Calculated properties

Q: What does DFT-r2SCAN give for ScAl7N8 in P3m1 (remark: without LO-TO splitting)?
A: The highest phonon wavenumber at q = 0 (without LO–TO splitting) is 873 cm⁻¹.

Q: What does PET-OMat-S (machine-learned potential) give for the scandium telluride ScTe in P6₃/mmc, No. 194 (biaxially strained by +1.6% in the (0001) plane) (remark: without LO-TO splitting)?
A: The highest phonon wavenumber at q = 0 (without LO–TO splitting) is 207 cm⁻¹.

Task: estimate the DFT-r2SCAN result for SrCaPt₂Zn intermetallic in Imm2, No. 44 (remark: without LO-TO splitting).
Answer: highest phonon wavenumber at q = 0 (without LO–TO splitting) 201 cm⁻¹

Q: What does DFT-r2SCAN give for the scandium molybdenum nitride ScMoN₃ in Ama2, No. 40 (remark: without LO-TO splitting)?
A: The highest phonon wavenumber at q = 0 (without LO–TO splitting) is 921 cm⁻¹.

Q: What does DFT-r2SCAN give for SnPb3STeSe2 in Pmm2 (remark: without LO-TO splitting)?
A: The highest phonon wavenumber at q = 0 (without LO–TO splitting) is 198 cm⁻¹.

Q: What does optB88-vdW give for SnGe3Si6 in I-4m2 (remark: without LO-TO splitting)?
A: The highest phonon wavenumber at q = 0 (without LO–TO splitting) is 448 cm⁻¹.

Task: estimate the PET-MAD-S 1.6 (machine-learned potential) result for the calcium lead fluoride CaPbF₆ in R-3, No. 148 (remark: without LO-TO splitting).
Answer: highest phonon wavenumber at q = 0 (without LO–TO splitting) 553 cm⁻¹

Q: What does DFT-PBEsol give for MgTiRhTl intermetallic in F-43m, No. 216 (remark: without LO-TO splitting)?
A: The highest phonon wavenumber at q = 0 (without LO–TO splitting) is 298 cm⁻¹.

Q: What does DFT (LDA) give for the magnesium cadmium oxide MgCd₃O₄ in P-43m, No. 215 (remark: without LO-TO splitting)?
A: The highest phonon wavenumber at q = 0 (without LO–TO splitting) is 515 cm⁻¹.

Task: estimate the DFT-r2SCAN result for Zn₂Sn₂As₃Sb in C2, No. 5 (under biaxial strain of -2.4% in the (001) plane, other dimensions fixed) (remark: without LO-TO splitting).
Answer: highest phonon wavenumber at q = 0 (without LO–TO splitting) 250 cm⁻¹

Task: estimate the MACE-MPA-0 (machine-learned potential) result for Pd₂NiSn intermetallic in Fm-3m, No. 225 (remark: without LO-TO splitting).
Answer: highest phonon wavenumber at q = 0 (without LO–TO splitting) 176 cm⁻¹

Q: What does DFT-r2SCAN give for the sodium indium oxide NaInO₂ in I-42d, No. 122 (remark: without LO-TO splitting)?
A: The highest phonon wavenumber at q = 0 (without LO–TO splitting) is 618 cm⁻¹.

Task: estimate the Stillinger-Weber (force field) result for Cd4ZnS4Se in R3m (remark: without LO-TO splitting).
Answer: highest phonon wavenumber at q = 0 (without LO–TO splitting) 423 cm⁻¹

Experimentally, CrSi2 (P6222) has a highest zone-centre phonon of 456 cm⁻¹ (single crystal, 295 K, circularly polarised Raman).
Q: What does SevenNet-l3i5 (machine-learned potential) give for C40 CrSi2 in P6222 (remark: without LO-TO splitting)?
A: The highest phonon wavenumber at q = 0 (without LO–TO splitting) is 391 cm⁻¹.

Task: estimate the DFT-PBEsol result for TaRhNi₂ intermetallic in P4/mmm, No. 123 (remark: without LO-TO splitting).
Answer: highest phonon wavenumber at q = 0 (without LO–TO splitting) 257 cm⁻¹

Q: What does DFT-r2SCAN give for Ga₃BNP₃ in Amm2, No. 38 (remark: without LO-TO splitting)?
A: The highest phonon wavenumber at q = 0 (without LO–TO splitting) is 735 cm⁻¹.